CaB2HfO6 (R-3c) was studied in AM05, where its calculated minimum direct band gap equals 5.066 eV.
Within BEEF-vdW, RbAgTe (P4/nmm) is found to have a calculated minimum direct band gap of 0.839 eV.
Within DD-RSH-CAM, HfO2 (Pca21) (-1% uniaxial strain along [010]) is found to have a calculated minimum direct band gap of 7.261 eV. When unstrained HfO2 (phase not stated) is measured, the smallest direct gap is 5.9 eV.
tetragonal InVO4 (I41/a) (same cell size and shape as ScVO4) was studied in HISS, where its calculated minimum direct band gap equals 4.221 eV.
Within HSE06, monoclinic Li2SnGeSe3S (Cm) is found to have a calculated minimum direct band gap of 2.352 eV.
Within LDA, tetragonal Sr2GeO4 (I4/mmm) is found to have a calculated minimum direct band gap of 3.094 eV.
Within GLLB-SC, chalcopyrite MgSiN2 (I-42d) is found to have a calculated minimum direct band gap of 6.634 eV. Experimentally, MgSiN2 (Pna21) has a smallest direct gap of 6.35 eV (film, optical transmittance).
orthorhombic CSi7 (Pmm2) was studied in HSE06, where its calculated minimum direct band gap equals 0.270 eV.
Within GW (G₀W₀@PBE), Cs2ZnTiTe4 (I-42m) is found to have a calculated minimum direct band gap of 2.782 eV.
Within TASK, tetragonal ScGaAl2N4 (P-42m) (-4.5% strain applied along the [001] axis) is found to have a calculated minimum direct band gap of 4.674 eV.
Within r2SCANh, orthorhombic Ga2AlBP4 (Amm2) is found to have a calculated minimum direct band gap of 1.762 eV.
fergusonite LaNbO4 (C2/c) (-0.8% strain applied along the [001] axis) was studied in PBEsol, where its calculated minimum direct band gap equals 3.790 eV. Measurements on unstrained LaNbO4 (monoclinic fergusonite, C2/c) find a band gap of 4.35 eV (powder, UV-vis diffuse reflectance).
trigonal Hf4TiS6Se4 (P3m1) (+1% strain applied along the [1-100] axis) was studied in HLE17, where its calculated minimum direct band gap equals 0.467 eV.
trigonal Ga2PSb (P3m1) was studied in HISS (remark: doubtful), where its calculated minimum direct band gap equals 0.243 eV.
Within r²SCAN, monoclinic CaSnAs2O8 (C2/m) (same cell size and shape as CaSnP2O8) is found to have a calculated minimum direct band gap of 3.595 eV.
Within rSCAN, K2TeBr4I2 (I4/m) (+1.5% biaxial strain in the (001) plane) is found to have a calculated minimum direct band gap of 2.348 eV.